First-principles data

Formula  Symmetry  Case  Theory  Remark  Result  expt.
In2GaYN4 (indium gallium yttrium nitride)  Pm, no. 6  uniaxial strain ε = -1% along [001]  r2SCAN  -  unit-cell parameter a 5.546 angstrom; b-axis lattice constant 3.530 angstrom; cell parameter along the c axis 6.136 angstrom; calculated density 6.143 g/cm^3; average nearest-neighbor distance 2.071 angstrom; shortest center-to-vertex distance in the In coordination polyhedron 2.155 angstrom  -
Sn2AsBr  Amm2, no. 38  uniaxial strain ε = +3% along [100]  rev-vdW-DF2  -  unit-cell parameter a 4.383 angstrom; b-axis lattice constant 4.282 angstrom; cell parameter along the c axis 11.98 angstrom; calculated density 5.795 g/cm^3; average nearest-neighbor distance 2.852 angstrom; shortest center-to-vertex distance in the As coordination polyhedron 2.635 angstrom  -
CsLiCrO4 (cesium lithium chromium oxide)  F-43m, no. 216  biaxially strained by -1.5% in the (111) plane  PBE  -  unit-cell parameter a 8.177 angstrom; calculated density 3.109 g/cm^3; average nearest-neighbor distance 1.930 angstrom; shortest center-to-vertex distance in the O coordination polyhedron 1.648 angstrom; d_max from O to its first coordination shell 1.655 angstrom; out-of-plane strain normal to (111) 1.133 %  -
TiMoH  Amm2  -1.6% biaxial strain in the (001) plane  PBEsol  -  unit-cell parameter a 4.066 angstrom; b-axis lattice constant 3.328 angstrom; cell parameter along the c axis 4.937 angstrom; calculated density 7.199 g/cm^3; average nearest-neighbor distance 1.901 angstrom; shortest center-to-vertex distance in the H coordination polyhedron 1.786 angstrom  -
Zr2VRu3Si3  Amm2  -  PBEsol  -  unit-cell parameter a 3.635 angstrom; b-axis lattice constant 11.09 angstrom; cell parameter along the c axis 6.612 angstrom; calculated density 7.739 g/cm^3; average nearest-neighbor distance 2.503 angstrom  -
ordered Ge0.375Si0.625  Cm, no. 8  -  r2SCAN  -  unit-cell parameter a 14.50 angstrom; b-axis lattice constant 3.889 angstrom; cell parameter along the c axis 6.726 angstrom; calculated density 3.541 g/cm^3; average nearest-neighbor distance 2.375 angstrom; ∠(a, c) of the conventional cell 117.6 degrees  -
TaF5 (tantalum fluoride)  I4/m, no. 87  -  PBE+D3(BJ)  doubtful  unit-cell parameter a 6.685 angstrom  -
Pb3GeSe4  -  nanosheet  PBE  -  unit-cell parameter a 7.395 angstrom; average nearest-neighbor distance 2.799 angstrom; height difference Δz between the highest and lowest atoms 2.529 angstrom  -
ordered Sc0.75Al0.25N  R-3m, no. 166  -  PBE  -  unit-cell parameter a 3.125 angstrom; cell parameter along the c axis 30.45 angstrom; calculated density 4.215 g/cm^3; average nearest-neighbor distance 2.194 angstrom  -
Al2PSb  R3m  at 8 GPa  r2SCAN  -  unit-cell parameter a 3.979 angstrom; cell parameter along the c axis 19.68 angstrom; calculated density 3.817 g/cm^3; average nearest-neighbor distance 2.381 angstrom; shortest center-to-vertex distance in the Sb coordination polyhedron 2.521 angstrom; d_max from Sb to its first coordination shell 2.573 angstrom  -
ordered Cd0.5Zn0.5Te  Pmm2, no. 25  -  PBE  -  unit-cell parameter a 4.512 angstrom; b-axis lattice constant 4.512 angstrom; cell parameter along the c axis 19.32 angstrom; calculated density 5.486 g/cm^3; average nearest-neighbor distance 2.747 angstrom; shortest center-to-vertex distance in the Te coordination polyhedron 2.698 angstrom  -
Sr-Ti-Ni-Zn compound SrTiNi2Zn  Amm2, no. 38  biaxially strained by -2% in the (001) plane  r2SCAN  -  unit-cell parameter a 3.171 angstrom; b-axis lattice constant 3.696 angstrom; cell parameter along the c axis 15.37 angstrom; calculated density 5.867 g/cm^3; average nearest-neighbor distance 2.487 angstrom; shortest center-to-vertex distance in the Sr coordination polyhedron 3.002 angstrom  -
Zn3S2Se  P3m1  at 1.5 GPa  PBEsol  -  unit-cell parameter a 3.829 angstrom; cell parameter along the c axis 9.390 angstrom; calculated density 4.724 g/cm^3; average nearest-neighbor distance 2.323 angstrom; shortest center-to-vertex distance in the S coordination polyhedron 2.299 angstrom; d_max from S to its first coordination shell 2.328 angstrom  -
ordered In0.8Ga0.2P  Imm2, no. 44  uniaxial strain ε = +3% along [001]  PBEsol  -  unit-cell parameter a 4.049 angstrom; b-axis lattice constant 20.28 angstrom; cell parameter along the c axis 5.964 angstrom; calculated density 4.638 g/cm^3; average nearest-neighbor distance 2.478 angstrom; shortest center-to-vertex distance in the In coordination polyhedron 2.537 angstrom  -
YNbO4 (yttrium niobium oxide)  P2/c, no. 13  biaxially strained by +1.6% in the (001) plane  PBEsol  -  unit-cell parameter a 5.173 angstrom; b-axis lattice constant 5.482 angstrom; cell parameter along the c axis 5.227 angstrom; calculated density 5.544 g/cm^3; average nearest-neighbor distance 1.973 angstrom; shortest center-to-vertex distance in the Y coordination polyhedron 2.283 angstrom  unstrained YNbO4 (C2/c): density 5.52 g/cm³
ordered Hg0.5Zn0.5S  P3m1, no. 156  biaxially strained by +1% in the (11-20) plane  r2SCAN  -  unit-cell parameter a 3.993 angstrom; cell parameter along the c axis 33.53 angstrom; calculated density 5.985 g/cm^3; average nearest-neighbor distance 2.416 angstrom; shortest center-to-vertex distance in the Hg coordination polyhedron 2.522 angstrom; d_max from Hg to its first coordination shell 2.555 angstrom  -
ordered Ba2ZnAs0.5P0.5Bi  Cm, no. 8  biaxially strained by -1.5% in the (001) plane  PBE  -  unit-cell parameter a 15.37 angstrom; b-axis lattice constant 6.782 angstrom; cell parameter along the c axis 7.172 angstrom; calculated density 5.942 g/cm^3; average nearest-neighbor distance 2.927 angstrom; shortest center-to-vertex distance in the Bi coordination polyhedron 2.870 angstrom  -
HfSnSe4 (hafnium tin selenide)  P-3m1, no. 164  biaxially strained by -1.6% in the (0001) plane  PBE+D3(BJ)  -  unit-cell parameter a 3.712 angstrom; cell parameter along the c axis 12.29 angstrom; calculated density 6.941 g/cm^3; average nearest-neighbor distance 2.681 angstrom; shortest center-to-vertex distance in the Sn coordination polyhedron 2.695 angstrom; d_max from Sn to its first coordination shell 2.695 angstrom  -
NaBiO2 (sodium bismuth oxide)  C2/c, no. 15  uniaxial strain ε = -0.75% along [001]  PBE  -  unit-cell parameter a 7.347 angstrom; b-axis lattice constant 7.330 angstrom; cell parameter along the c axis 5.937 angstrom; calculated density 6.836 g/cm^3; average nearest-neighbor distance 2.215 angstrom; shortest center-to-vertex distance in the Bi coordination polyhedron 2.138 angstrom  NaBiO2 (C2/c): a = 7.392, b = 7.255, c = 5.882 Å (diffraction, on the paper's own axes)
ordered Sn0.5Ge0.5O  Cm, no. 8  -  rVV10  -  unit-cell parameter a 4.962 angstrom; b-axis lattice constant 4.703 angstrom; cell parameter along the c axis 11.70 angstrom; calculated density 5.436 g/cm^3; average nearest-neighbor distance 2.020 angstrom; ∠(a, c) of the conventional cell 92.09 degrees  -
Nb-Mo compound NbMo  R-3m, no. 166  -  PBEsol  -  unit-cell parameter a 3.075 angstrom; cell parameter along the c axis 12.27 angstrom; calculated density 9.362 g/cm^3; average nearest-neighbor distance 2.708 angstrom  -
monoclinic In2Ge2O7  -  P = 3 GPa  PBE  -  unit-cell parameter a 6.701 angstrom; b-axis lattice constant 8.890 angstrom; cell parameter along the c axis 4.990 angstrom; calculated density 5.561 g/cm^3; average nearest-neighbor distance 1.839 angstrom; shortest center-to-vertex distance in the Ge coordination polyhedron 1.755 angstrom  In2Ge2O7 (C2/m): a = 6.647, b = 8.773, c = 4.918 Å (300 K, X-ray diffraction, on the paper's own axes)
Sn2Ge3SSe4  Cm  +0.5% biaxial strain in the (001) plane  r2SCAN  -  unit-cell parameter a 12.77 angstrom; b-axis lattice constant 5.841 angstrom; cell parameter along the c axis 9.061 angstrom; calculated density 5.316 g/cm^3; average nearest-neighbor distance 2.590 angstrom; d_max from Ge to its first coordination shell 3.435 angstrom  -
ordered SnS0.2Se0.2Te0.6  I4mm, no. 107  biaxially strained by +2% in the (110) plane  PBE  -  unit-cell parameter a 4.470 angstrom; cell parameter along the c axis 32.00 angstrom; calculated density 5.651 g/cm^3; average nearest-neighbor distance 2.919 angstrom; shortest center-to-vertex distance in the Se coordination polyhedron 2.790 angstrom; d_max from Se to its first coordination shell 3.477 angstrom  -
TaW2MoS8 (tantalum tungsten molybdenum sulfide)  Pmm2, no. 25  -  PBE+D3(BJ)  -  unit-cell parameter a 3.192 angstrom; b-axis lattice constant 11.98 angstrom; cell parameter along the c axis 5.534 angstrom; calculated density 7.067 g/cm^3; average nearest-neighbor distance 2.413 angstrom; shortest center-to-vertex distance in the W coordination polyhedron 2.406 angstrom  -
Sb2Te3  R-3m  -  PBE+D3(BJ)  -  unit-cell parameter a 4.278 angstrom; cell parameter along the c axis 29.79 angstrom; calculated density 6.610 g/cm^3; average nearest-neighbor distance 3.035 angstrom  a = 4.271, c = 30.459 Å (single crystal, single-crystal XRD), density 6.52 g/cm³
K4PbI6 (potassium lead iodide)  Pbam, no. 55  uniaxial strain ε = +3% along [001]  PBEsol  -  unit-cell parameter a 9.874 angstrom; b-axis lattice constant 19.74 angstrom; cell parameter along the c axis 4.645 angstrom; calculated density 4.127 g/cm^3; average nearest-neighbor distance 3.355 angstrom; shortest center-to-vertex distance in the Pb coordination polyhedron 3.214 angstrom  -
Nb6Fe6CuZn16  Fm-3m  -  PBE  -  unit-cell parameter a 11.90 angstrom  -
ordered Si2.5Ge0.5C2  R3m, no. 160  P = 2.5 GPa  PBEsol  doubtful: the cell's symmetry or starting geometry may have kept it from a lower structure  unit-cell parameter a 3.026 angstrom; cell parameter along the c axis 45.87 angstrom; calculated density 3.577 g/cm^3; average nearest-neighbor distance 1.925 angstrom; shortest center-to-vertex distance in the C coordination polyhedron 1.859 angstrom; d_max from C to its first coordination shell 1.887 angstrom  -
ordered ZnS0.5Se0.5  P3m1, no. 156  uniaxial strain ε = +4.5% along [11-20]  PBE  -  unit-cell parameter a 3.936 angstrom; cell parameter along the c axis 6.421 angstrom; calculated density 4.526 g/cm^3; average nearest-neighbor distance 2.389 angstrom; shortest center-to-vertex distance in the S coordination polyhedron 2.360 angstrom; d_max from S to its first coordination shell 2.430 angstrom  -
ordered NbAs0.25P0.75  C2, no. 5  biaxially strained by +0.8% in the (001) plane  r2SCAN  -  unit-cell parameter a 4.801 angstrom; b-axis lattice constant 11.61 angstrom; cell parameter along the c axis 4.747 angstrom; calculated density 6.772 g/cm^3; average nearest-neighbor distance 2.549 angstrom; shortest center-to-vertex distance in the Nb coordination polyhedron 2.539 angstrom  -
Hf9Mn4B (hafnium manganese boride)  P6_3/mmc, no. 194  -  PBE  -  unit-cell parameter a 8.230 angstrom; cell parameter along the c axis 8.296 angstrom  -